According to DFT-r2SCAN, hexagonal AlLa2 in P63/mmc, No. 194 has a formation energy from the elements of -0.28 eV atom⁻¹.

According to r2SCAN+rVV10, trigonal Cs12OSb6Sn2 in P-3m1, No. 164 has a theoretical band gap of 0.76 eV.

At the DFT-r2SCAN level, tetragonal CaNRh in P42/mmc, No. 131 shows a formation energy from the elements of -0.72 eV atom⁻¹.

At the r2SCAN+rVV10 with independent particles and HSE06's gap level, orthorhombic CaS4SiSn in Pnma, No. 62 shows an electronic contribution to the relative permittivity at the independent-particle level of 5.81, a V_d of 10.9, a polarization-dependent absorption edge shift of 0.04 eV, a theoretical maximum solar cell efficiency for a film 500 nm thick of 1.9 % and an absorption coefficient at 589 nm of 0.00 per μm.

At the DFT-r2SCAN level, orthorhombic BaTl3 in Cmcm, No. 63 shows a formation energy from the elements of -0.39 eV atom⁻¹.

According to r2SCAN+rVV10, rhombohedral H6SiSr in R-3m, No. 166 has a net spin moment of 0.00 μ_B/atom.

According to r2SCAN+rVV10, BiAl2S4 in P4/nnc has a net spin moment of 0.00 μ_B/atom.

According to DFT-r2SCAN, rhombohedral KO2Sc in R-3m, No. 166 has an atomic volume of 13.7 Å3/atom.

According to r2SCAN+rVV10, for the best-conducting or the mean polarisation, LiSrBiTe in P4/nmm has a ħω_p of the lowest plasmon (most conductive polarisation or polarisation average) of 2.27 eV.

At the DFT-HSE06 level, CaGeP2S6 in Pc shows a theoretical band gap of 3.08 eV.

At the DFT-r2SCAN level, CsClO3 in R3m (remark: without LO-TO splitting) shows a highest Γ-point phonon frequency of 950 cm-1.

According to DFT-r2SCAN, Li2IrAu in Imm2 has a theoretical density of 11.82 g/cc and a density of states at the Fermi level of 0.349 per eV per atom.

At the DFT-PBEsol level, tetragonal bismuth arsenate in I41/a, No. 88 shows a theoretical band gap of 2.90 eV.

According to DFT-r2SCAN, rhombohedral AgSb2Te4Tl in R-3m, No. 166 has a net spin moment of 0.00 μ_B/atom.

At the DFT-HSE06 level, Na2WO4 in C2/c shows a theoretical direct gap E_g^dir of 5.50 eV.

According to DFT-HSE06, PbFCl-type calcium fluorobromide has a theoretical direct gap E_g^dir of 6.61 eV.

At the r2SCAN with independent particles and HSE06's gap level, orthorhombic CsHNb2O5 in Pna21, No. 33 (gap: HSE06, wavelength: 589, thickness: 500) shows a polarization-dependent absorption edge shift of 0.08 eV, an absorption coefficient at 589 nm of 0.00 per μm, an electronic contribution to the relative permittivity at the independent-particle level of 4.43 and a V_d of 16.9.

At the DFT-r2SCAN level, YCoC in P42/mmc shows a theoretical density of 5.79 g/cc.

At the r2SCAN+rVV10 level, LiScSe2 in R-3m shows a static k value of 19.5.

At the r2SCAN+rVV10 level, hexagonal BaMo3Te3 in P63/m, No. 176 shows a majority-minus-minority spin polarisation of the current of 0.0 %, a square root of the Fermi-surface average of v_F² of 3.33 10⁵ m/s, a ħω_p (minimum over directions) of 0.79 eV, a resistivity–MFP product of 37.6 10⁻¹⁶ Ω m², a resistivity–mean free path product along the most favorable axis of 15.9 10⁻¹⁶ Ω m² and a ρ_0λ along the worst transport axis of 116.9 10⁻¹⁶ Ω m².

According to DD-r2SCANH, orthorhombic Cl2K4S3 in Pmc21, No. 26 has an E_g^dir − E_g (DD-r2SCANH) of 0.06 eV.

According to DFT-HSE06, K3NaH4 in Pm-3m has a theoretical band gap of 3.24 eV.

According to DFT-HSE06, monoclinic Nd2O2Se3Ti in C2/m, No. 12 (remark: 4f levels left out) has a theoretical band gap of 0.68 eV.

At the DFT-r2SCAN level, tetragonal MnN2Tb in P4/mmm, No. 123 (remark: 4f moments left out) shows a net spin moment of 0.00 μ_B/atom.

At the r2SCAN+rVV10 level, Sb2SiS2F6 in C2 shows a theoretical E_P at the smallest direct gap of 0.10 eV.

According to DFT-r2SCAN, hexagonal ordered K0.5Na0.5CaBO3 in P-6, No. 174 has a static k value of 9.1.

At the r2SCAN+rVV10 level, InNZr2 MAX phase shows a theoretical density of 7.46 g/cc, an energy relative to the most stable decomposition products of -15 meV/atom, a crystal binding energy relative to isolated atoms of 6.12 eV atom⁻¹ and a density of states at the Fermi level of 0.40 per eV per atom. Measurements on InNZr2 (P63/mmc) find a density of 7.53 g/cm³ (hexagonal, X-ray density).

According to DFT-r2SCAN, cubic CScTc3 in Pm-3m, No. 221 has an atomic volume of 14.0 Å3/atom.

According to r2SCAN+rVV10 with independent particles and G0W0's gap, at long wavelengths, triclinic ordered Cs0.5Li0.5BeCl3 in P1, No. 1 (gap: G0W0, wavelength: 157, thickness: 500) has a long-wavelength refractive index (IPA) of 1.60 and an independent-particle birefringence Δn in the long-wavelength limit of 0.006.

At the DFT-r2SCAN level, Ta3Ru4Rh2B6 in P1 shows a ħω_p (minimum over directions) of 1.22 eV, a maximum plasma frequency over all directions of 1.73 eV, a resistivity–MFP product of 30.6 10⁻¹⁶ Ω m², a resistivity–mean free path product along the most favorable axis of 23.7 10⁻¹⁶ Ω m², a ρ_0λ along the worst transport axis of 43.4 10⁻¹⁶ Ω m² and a square root of the Fermi-surface average of v_F² of 1.30 10⁵ m/s.

At the DFT-HSE06 level, rhombohedral GeLi2O6Te in R3, No. 146 shows a theoretical direct gap E_g^dir of 5.16 eV. In the lab, it shows a band gap of 4.65 eV (powder, diffuse reflectance).

According to r2SCAN+rVV10, monoclinic Cl2Se3Tl2 in C2, No. 5 has a formation energy from the elements of -0.67 eV atom⁻¹.